1. monoclinic Zn2Si2Bi3Sb (space group C2): r2SCAN meta-GGA volume 30 Å³ per atom
2. Pt2PdAu3 (space group P-3m1): r2SCAN meta-GGA volume 16 Å³ per atom
3. trigonal Ca3S2Te (space group P-3m1): PET-OMat-S (machine-learned potential) volume 26 Å³ per atom
4. monoclinic ordered Cs0.2K0.4Na0.4H (space group C2/m): PET-MAD-S 1.6 (machine-learned potential) volume 22 Å³ per atom
5. 3R-LaCuO2: revPBE0 volume 18 Å³ per atom; vs measured: volume = 18.10 Å³/atom (diffraction)
6. tetragonal PbSiGe6 (space group I-4), +2% biaxial strain in the (001) plane: r2SCAN+SOC volume 25 Å³ per atom
7. trigonal B3PAsSb (space group P3m1): DFT (PBEsol) volume 14 Å³ per atom
8. tetragonal SrPbCl4 (space group P4/mmm): PET-OMAD-S (machine-learned potential) volume 28 Å³ per atom
9. rhombohedral yttrium oxyfluoride: DFT (PBEsol) volume 13 Å³ per atom; vs measured: volume = 13.10 Å³/atom (diffraction)
10. trigonal ScAgTe2 (space group P-3m1): BEEF-vdW volume 27 Å³ per atom
11. Sc6As2PSe3 (space group C2/m): BEEF-vdW volume 20 Å³ per atom
12. monoclinic BaZrAs2O8 (space group C2/m): HSE06 hybrid DFT volume 16 Å³ per atom
13. Al4AsSb3 (space group P3m1), -1.5% uniaxial strain along [0001]: r2SCAN meta-GGA volume 28 Å³ per atom
14. monoclinic Re3S5Te (space group Cm): rVV10 volume 19 Å³ per atom
15. Hg2Zn2Se3Te (space group Cm), +2.4% biaxial strain in the (001) plane: PET-MAD-S 1.6 (machine-learned potential) volume 28 Å³ per atom
16. orthorhombic TiMoPt2Al4 (space group Pmmm): DFT (PBEsol) volume 15 Å³ per atom
17. rhombohedral cesium azide (space group R-3m): HSE06 hybrid DFT volume 28 Å³ per atom
18. hexagonal yttrium dicarbide (space group P6/mmm): HSE06 hybrid DFT volume 10 Å³ per atom; vs measured: YC2 (I4/mmm): volume = 13.95 Å³/atom (diffraction)
19. monoclinic ZrWTi2Si4 (space group Pm): optPBE-vdW volume 16 Å³ per atom
20. Hf3ZrO8 (space group P-4m2): PET-MAD-S 1.6+D3(BJ) (machine-learned potential) volume 11 Å³ per atom
21. trigonal TaW4Ru (space group P-3m1): r2SCAN meta-GGA volume 16 Å³ per atom
22. hexagonal BaZnSn (space group P63/mmc): optB88-vdW volume 32 Å³ per atom; vs measured: volume = 31.37 Å³/atom (diffraction)
23. tetragonal Ga2PN (space group P4/mmm), +1.2% biaxial strain in the (001) plane: LAK volume 14 Å³ per atom
24. orthorhombic Ca2CoO3 (space group Immm): rigid-ion Morse (force field) (remark: doubtful: it relaxed to a cell whose proportions differ from the given one's by over 8%) volume 13 Å³ per atom; vs measured: Ca2CoO3 (Cm): volume = 19.71 Å³/atom (diffraction)